Computed values

| formula | space group | method | remark | magnetic moment per atom [μB per atom] | expt. |
|---|---|---|---|---|---|
| GdCoRuGe2 | I-4m2 | r2SCAN | the magnetic order is undecided | 1.45 | - |
| rhodonite (MnSiO3) | P-1 | r²SCAN+U | the magnetic order is undecided | 0.20 | - |
| NiErGeSi2 | Cmmm | r2SCAN | 4f moments left out | 0.00 | - |
| Pt3CoO6 | Cmmm | r2SCAN | - | 0.00 | - |
| L21 InAu2Th | - | r2SCAN | - | 0.00 | - |
| Mn3Co20B6 | Fm-3m | r2SCAN | - | 1.30 | Mn3Co20B6 (alloy, Fm-3m): saturation moment per atom 0.6931 μB (6 K, SQUID magnetometry) |
| CrYTeO6 | P-31c | r2SCAN | - | 0.00 | - |
| Mn5CrO8 | C2/m | r²SCAN+U | the magnetic order is undecided | 0.00 | - |
| Bi3LaS6 | P21/m | r²SCAN+rVV10 | - | 0.00 | - |
| ZnCd2Se2S | Cmc21 | r²SCAN+rVV10 | - | 0.00 | - |
| SrAlSiN3 | P21 | HSE06 | - | 0.00 | - |
| Ca3P2 | P-3m1 | r2SCAN | - | 0.00 | - |